Computed values

[DFT-r2SCAN] Bi3O4Cl (No. 197): calculated energy band gap = 2.88 eV [experimental value: Bi3O4Cl (C2/c): band gap = 3.16 eV (powder, optical absorption edge)]
[DFT-r2SCAN] TiAlScO5(010) slab (No. 62): specific surface energy = 1.13 J m-2
[DFT-r2SCAN] AlGe14Si (No. 216): compression modulus = 70 GPa
[a learned potential (on structures that it relaxed and DFT didn't)] AlLi5F8 (No. 212), ion: Li, by: vacancy, directions: 3: E_m(V_Li) for 3D percolation (MLIP) = 0.16 eV